DFT results

r2SCAN0+SOC predicts that PtRbO6Cl (No. 149) (+1% uniaxial strain along [0001]) has a calculated smallest valence-to-conduction band gap at the same k-point of 4.384 eV.

r2SCAN gives Zn2SnBe2Te5 (No. 44) a calculated smallest valence-to-conduction band gap at the same k-point of 1.247 eV.

PBE0 predicts that TiSeHI (No. 160) has a calculated smallest valence-to-conduction band gap at the same k-point of 2.789 eV.

r2SCAN+D3(BJ)-ATM predicts that TaHfYO6 (No. 102) has a calculated smallest valence-to-conduction band gap at the same k-point of 4.085 eV.

HSEsol gives BaCaMgTe3 (Cmcm) a calculated smallest valence-to-conduction band gap at the same k-point of 2.300 eV.

LDA (VWN) gives zirconium orthogermanate (No. 65) a calculated smallest valence-to-conduction band gap at the same k-point of 1.264 eV.

evGW0@r2SCAN gives InAlSb2 (P3m1) (-2.25% biaxial strain in the (0001) plane, other dimensions held) a calculated smallest valence-to-conduction band gap at the same k-point of 1.423 eV.

HSE06 gives Ba4O3F2 (No. 12) a calculated smallest valence-to-conduction band gap at the same k-point of 4.489 eV.

HISS gives Ga4SiO8 (No. 12) (+4.5% biaxial strain in the (001) plane) a calculated smallest valence-to-conduction band gap at the same k-point of 5.034 eV.

PBEsol gives strontium dioxide (No. 63) (+2% biaxial strain in the (001) plane) a calculated smallest valence-to-conduction band gap at the same k-point of 2.844 eV.

DSH predicts that Sr6S5Se (No. 12) (+2.25% biaxial strain in the (001) plane) has a calculated smallest valence-to-conduction band gap at the same k-point of 4.679 eV.

DD-PBE0 gives ordered Hf0.5Zr0.5O2 (No. 119) a calculated smallest valence-to-conduction band gap at the same k-point of 6.702 eV.

SG4 gives B1 aluminium nitride (-1% biaxial strain in the (110) plane) a calculated smallest valence-to-conduction band gap at the same k-point of 5.766 eV. Experimentally, AlN (F-43m) has a smallest direct gap of 5.93 eV (film, spectroscopic ellipsometry).

GW (G0W0@HSE06) gives ZrAs2O6F2 (No. 164) (at 8 GPa) a calculated smallest valence-to-conduction band gap at the same k-point of 6.953 eV.

r2SCANh gives zinc orthogermanate (No. 74) (on the lattice of Zn2SiO4) a calculated smallest valence-to-conduction band gap at the same k-point of 3.012 eV. As measured, unstrained Zn2GeO4 (R-3) has a band gap of 4.68 eV.

HSE06 gives SnAg2BaS4 (No. 23) a calculated smallest valence-to-conduction band gap at the same k-point of 2.094 eV.

r2SCAN0 gives WLiRbO4 (No. 82) (-3.6% uniaxial strain along [001], other dimensions held) a calculated smallest valence-to-conduction band gap at the same k-point of 7.760 eV, an energy difference ΔE with respect to the unstrained lattice of 2.448 meV/atom and a uniaxial stress (+ tensile, − compressive) of -1.277 GPa.

LDA predicts that Ca2PI (No. 166) has a calculated smallest valence-to-conduction band gap at the same k-point of 1.609 eV.

PBEsol gives ordered BaS0.25Se0.75 (No. 65) (-1.2% biaxial strain in the (100) plane) a calculated smallest valence-to-conduction band gap at the same k-point of 1.810 eV.

HSE06 predicts that ordered Mg0.25Cd0.75S (No. 156) (+1.5% uniaxial strain along [0001]) has a calculated smallest valence-to-conduction band gap at the same k-point of 2.465 eV, an energy difference ΔE with respect to the unstrained lattice of 1.185 meV/atom and a uniaxial stress (+ tensile, − compressive) of 1.037 GPa.

mBEEF predicts that Ba4SrAu2S7O (Cm) (+3% biaxial strain in the (100) plane, other dimensions held) has a calculated smallest valence-to-conduction band gap at the same k-point of 0.780 eV.

PBEsol gives chalcopyrite BeSiN2 (I-42d) a calculated smallest valence-to-conduction band gap at the same k-point of 3.413 eV.

PBEsol+D3 gives magnesium monoxide (No. 156) (+3.6% shear strain between [1-100] and [11-20]) a calculated smallest valence-to-conduction band gap at the same k-point of 3.490 eV. Measurements on unstrained MgO (Fm-3m) find a band gap of 7.8 eV.

r2SCANh predicts that InGaAl2N4 (Amm2) (-1% biaxial strain in the (001) plane) has a calculated smallest valence-to-conduction band gap at the same k-point of 2.841 eV.

GW (G0W0@LDA) gives hafnium(IV) oxide (No. 31) (+1.12% shear strain between [100] and [010]) a calculated smallest valence-to-conduction band gap at the same k-point of 5.940 eV. In experiments on unstrained HfO2 (phase not stated), the smallest direct gap is 5.9 eV.

DD-r2SCANH predicts that Bi2SnTe4 (No. 166) has a calculated smallest valence-to-conduction band gap at the same k-point of 0.847 eV.

PBE0 predicts that Al5N2PAs2 (No. 160) (at 8 GPa) has a calculated smallest valence-to-conduction band gap at the same k-point of 0.397 eV.

HSE06 predicts that AlB3P4 (No. 160) has a calculated smallest valence-to-conduction band gap at the same k-point of 2.104 eV.

HSE06 predicts that Cu3AgCl4 (I-42m) (+1.6% biaxial strain in the (001) plane, other dimensions held) has a calculated smallest valence-to-conduction band gap at the same k-point of 2.159 eV, an energy difference ΔE with respect to the unstrained lattice of 2.918 meV/atom and an average in-plane stress (tensile positive) of 1.287 GPa.

DD-r2SCANH gives KHI2 (No. 140) (+3% biaxial strain in the (001) plane) a calculated smallest valence-to-conduction band gap at the same k-point of 5.989 eV.

HISS predicts that Hg3Cd3Se5Te (No. 156) (-0.5% biaxial strain in the (10-10) plane) has a calculated smallest valence-to-conduction band gap at the same k-point of 0.316 eV, an energy difference ΔE with respect to the unstrained lattice of 0.435 meV/atom and an average in-plane stress (tensile positive) of -0.463 GPa.

SOGGA11-X gives In3P2As (No. 31) a calculated smallest valence-to-conduction band gap at the same k-point of 2.576 eV.